{"formula": "hexagonal Ba5Ga5Sn", "sg": "P-6m2", "case": "ε_biax = +2.4% in the (0001) plane, all other strains zero", "xc": "DFT-LDA", "density of states within about 0.4 eV of the Fermi level [states/eV per atom]": 0.396}
{"formula": "orthorhombic dicopper tin trisulfide", "sg": "Immm", "xc": "HSE", "density of states within about 0.2 eV of the Fermi level [states/eV per atom]": 0.388}
{"formula": "rhombohedral Al2PAs", "sg": "R-3m", "xc": "PET-OMat-S+D3(BJ) (machine-learned potential)", "volume [Å³ per atom]": 22.2}
{"formula": "Na2LiNiH6", "sg": "Fm-3m", "case": "at 6 GPa", "xc": "r²SCAN", "density of states within about 0.2 eV of the Fermi level [states/eV per atom]": 0.255}
{"formula": "ScHfGa4", "sg": "F-43m", "xc": "HSE", "remark": "doubtful: it includes the strain energy of another functional's geometry", "formation energy [eV per atom]": -0.48}
{"formula": "hexagonal Ni6ZnIn", "sg": "P-6m2", "xc": "RPA@PBEsol", "remark": "doubtful: it includes the strain energy of another functional's geometry", "formation energy [eV per atom]": -0.07}
{"formula": "MgAgGaSe3", "sg": "Cm", "xc": "GGA-PBEsol", "remark": "without LO-TO splitting", "highest zone-center phonon [cm⁻¹]": 296}
{"formula": "monoclinic Li2CrI4", "sg": "C2/m", "xc": "SevenNet-l3i5 (machine-learned potential)", "volume [Å³ per atom]": 31.5}
{"formula": "rhombohedral Tl2O6BrCl", "sg": "R3m", "xc": "DFT-LDA", "calculated band gap [eV]": 3.89}
{"formula": "Li4Sr4Bi3Sb", "sg": "I4mm", "xc": "BLYP+D3(BJ)", "remark": "doubtful", "hole mass (harmonic mean over directions) [m_e]": 0.201}
{"formula": "WMoS4", "sg": "P-6m2", "experiment": "WMoS4 (alloy, P63/mmc): band gap = 1.4 eV (photoluminescence at ambient conditions)", "xc": "PBEsol0", "calculated band gap [eV]": 2.01}
{"formula": "rhombohedral Sr3Sb2O4Te2", "sg": "R-3m", "xc": "rVV10", "density [g/cm³]": 5.719, "mean distance to the nearest neighbour [Å]": 2.692, "lattice constant a [Å]": 3.846, "lattice constant c [Å]": 56.15, "mean distance from the Sb site to its 6 nearest neighbours [Å]": 2.799}